Simulation summary

crystal, symmetry, case, method, remark, result, measured
Sr5As3, P6_3/mcm, "Zr_Sr (14-fold site), site fraction 1/30", DFT-HSE06, -, density of states within about 0.4 eV of the Fermi energy 0.254 states/eV per atom, -
Pd2Sn(010) slab, Pnma, film thickness 6.5 Å, BLYP, -, E_vac − E_F 4.1 eV, -
RbSe, P31m, "Bi_Se (site 2 of 2), site fraction 1/18", ωB97X, doubtful, calculated widest band gap in the vicinity of the Fermi level 4.985 eV, -
AGS, Pmn2_1, -, SevenNet-0 (machine-learned potential), -, mean atomic volume 23 Å^3/atom, AgGaS2 (I-42d): volume = 21.15 Å³/atom (diffraction)
NaLi2AgI4(100) slab, I-42m, film thickness 16.5 Å, DFT-PBEsol, -, ionisation energy 6.0 eV, -
manganese(II) pyrovanadate, P-1, "neutral Va_O (4-fold site), 66 atoms per supercell", HSE12, -, calculated gap between the highest occupied and lowest unoccupied levels 1.194 eV; M_tot per cell 62 μB; largest local spin magnetic moment μ_spin 4.567 μB, -
TaV2W3(101) slab, P4/mmm, film thickness 11.8 Å, DFT-r2SCAN, -, density of states within about 0.2 eV of the Fermi energy 0.817 states/eV per atom, -
caesium manganese chloride, R3m, "In_Mn (site 2 of 3), site fraction 1/6", DFT-HSE06, -, calculated widest band gap in the vicinity of the Fermi level 1.477 eV; calculated gap between the highest occupied and lowest unoccupied levels 0.600 eV; M_tot per cell 5.999 μB; largest local spin magnetic moment μ_spin 4.541 μB, -
K4PdAs2(11-20) slab, R-3m, film thickness 8.3 Å, BLYP, doubtful: it includes the strain energy of another functional's geometry, specific surface energy 0.3 J/m2, -
AuAlS2, Ibam, -, r2SCAN+D3(BJ), -, lattice parameter a 6.343 Å; b 8.955 Å; unit-cell parameter c 5.979 Å, -
HfTi4C2N3, R3m, "Zr substituting for Ti (site 3 of 4), 1 in 16", DFT-HSE06, -, density of states within about 0.4 eV of the Fermi energy 0.258 states/eV per atom, -
HfZr3C2, P-3m1, -, DFT-r2SCAN, -, E_form -0.8 eV per atom, -